Simulation summary

Task: estimate the r²SCAN result for orthorhombic TaRh in Pmma.
Answer: cell length a 13.69 Å, b 2.854 Å and cell length c 4.804 Å

Task: estimate the AM05 result for tetragonal SrSe$_{3}$ in P$\bar{4}$2$_{1}$m.
Answer: volume 25.7 Å3/atom

Q: What does SevenNet-l3i5+D3(BJ) (machine-learned potential) give for a neutral Nb-on-Na antisite defect (Nb$_{\mathrm{Na}}$) in cubic Na$_{3}$NbSe$_{4}$ in I$\bar{4}$3m (32-atom host supercell, chemical potentials taken from the elemental phases)?
A: The energy of formation is 2.70 eV.

As measured, ZnO (P63mc) has a volume of 11.80 Å³/atom (diffraction).
Q: What does MACE-MPA-0 (machine-learned potential) give for ZnO in Pbca?
A: The volume is 13.0 Å3/atom.

Task: estimate the HSE06 result for cubic BaSrZrTaO$_{6}$ in F$\bar{4}$3m (remark: doubtful: the cell and its end members may not have kept one structure).
Answer: mixing energy relative to Ba$_{2}$ZrTaO$_{6}$ and Sr$_{2}$ZrTaO$_{6}$ in the Fm$\bar{3}$m structure 3.048 meV per atom

Task: estimate the r2SCAN-L result for a neutral Zr vacancy in Hf2ZrC3 in C2/m (24-atom cell).
Answer: density of states within about 0.4 eV of the Fermi energy 0.336 states/eV per atom

Q: What does r²SCAN give for a neutral missing Mg atom (v$_{\mathrm{Mg}}$) in rhombohedral Mg$_{3}$Zn$_{4}$O$_{7}$ in R3 (28-atom simulation cell)?
A: The calculated largest energy gap near the Fermi level is 2.224 eV and the calculated energy gap between occupied and unoccupied states is 0.000 eV.

Task: estimate the HSEsol result for Cu substituting for Mg in Ca2MgNi2 in C2/m (1 in 7).
Answer: density of states within about 0.4 eV of the Fermi energy 0.351 states/eV per atom

Q: What does PBEsol give for a (001) film of La3Ni3Ge2 (about 8 Å thick (on the ordered crystal's own axes))?
A: The cell length a is 4.185 Å, the b is 10.28 Å, the mean distance to the closest neighbouring atom is 2.537 Å and the out-of-plane distance between the outermost atoms is 5.490 Å.

Q: What does PBEsol give for a neutral Nb-on-Ti antisite defect (Nb$_{\mathrm{Ti}}$) (site 1 of 2) in monoclinic ZrTi$_{4}$NbN$_{6}$ in P2/m (24-atom simulation cell)?
A: The density of states within about 0.4 eV of the Fermi energy is 0.432 states/eV per atom.

Q: What does HSE06 give for monoclinic ordered Al$_{2}$Te$_{1.5}$S$_{1.5}$ in Cm?
A: The ΔH$_{f}$ is -0.88 eV atom⁻¹.

Task: estimate the PBEsol result for the (11-20) surface of MnIr3 in P-6m2 (6.7 Å film) (remark: doubtful).
Answer: magnetic moment per atom 0.43 μB per atom

Task: estimate the PBEsol result for orthorhombic In$_{2}$AlP$_{3}$ in Cmc2$_{1}$.
Answer: ΔH$_{f}$ -0.31 eV atom⁻¹

Task: estimate the LDA result for the CrB-type YSi(001) surface in Cmcm (22.8 Å thick layer) (remark: doubtful: it includes the strain energy of another functional's geometry).
Answer: γ$_{surf}$ 1.49 J/m²

Q: What does r²SCAN give for the (11-20) surface of W2MoSiC4 in P3m1 (6.2 Å film) (remark: doubtful: the cells may differ in a second way, such as a distortion that only some of them made, so their differences needn't come from the stated change)?
A: The mean distance to the closest neighbouring atom is 1.942 Å and the height difference between the highest and lowest nuclei in the film is 4.503 Å.

Task: estimate the PBEsol result for the (11-20) surface of AlGaN2 in P3m1 (6.3 Å film).
Answer: γ$_{surf}$ 2.11 J/m²